{"formula": "LiAgO", "sg": "R3m", "xc": "PBE", "electronic density of states near the Fermi level (within about 0.4 eV) [states/eV per atom]": 0.472}
{"formula": "Mo4SSe7", "sg": "P3m1", "case": "-0.5% biaxial strain in the (0001) plane", "xc": "LDA", "effective mass of electrons [m_e]": 0.57}
{"formula": "trigonal Al2PAs", "sg": "P3m1", "case": "-2.4% uniaxial deformation along [0001]", "xc": "GW (G0W0 from PBE)", "computed smallest valence-to-conduction band gap at the same k-point [eV]": 2.595}
{"formula": "monoclinic Bi4O3S3", "sg": "C2", "xc": "PBE+D3(BJ)", "mean atomic volume [Å^3/atom]": 21}
{"formula": "HfS2", "case": "two-dimensional crystal, with the lattice vectors of PtS2", "xc": "PBE", "E_vac − E_VBM [eV]": 6.2}
{"formula": "hexagonal Fe2CoNi", "sg": "P-6m2", "xc": "PBEsol", "ΔHf [eV atom⁻¹]": 0.1}
{"formula": "CsCl-type RuZr", "xc": "LAK", "ΔHf [eV atom⁻¹]": -0.8, "expt.": "formation enthalpy -137 kJ/mol (calorimetry)"}
{"formula": "hexagonal HfSi", "sg": "P6_3/mmc", "case": "starting prototype: NiAs", "xc": "PBE", "ΔHf [eV atom⁻¹]": -0.4, "expt.": "HfSi (Pnma): formation enthalpy -34 kcal/mol (298 K, listed as formation energy)"}
{"formula": "Ga7AlP8", "sg": "P3m1", "case": "-2% biaxial strain in the (0001) plane", "xc": "revPBE", "mh* (harmonic average over directions) [m_e]": 0.270, "E_strained − E_unstrained [meV/atom]": 10.20, "mean in-plane stress (negative in compression) [GPa]": -3.870}
{"formula": "tetragonal Li4PH", "sg": "I4_1/a", "xc": "PBEsol", "ΔHf [eV atom⁻¹]": -0.5}
{"formula": "tetragonal BaSrScNbO6", "sg": "P4/nmm", "case": "-1.2% uniaxial deformation along [110]", "xc": "PET-OMAD-S (machine-learned potential)", "E_strained − E_unstrained [meV/atom]": 1.787, "uniaxial stress (+ tensile, − compressive) [GPa]": -3.587}
{"formula": "orthorhombic Li2SiO3", "sg": "Cmc2_1", "case": "-1.2% (001) biaxial strain", "xc": "rev-vdW-DF2", "mean atomic volume [Å^3/atom]": 10, "expt.": "unstrained Li2SiO3 (Cmc21): volume 9.83 Å³/atom (298 K, diffraction)"}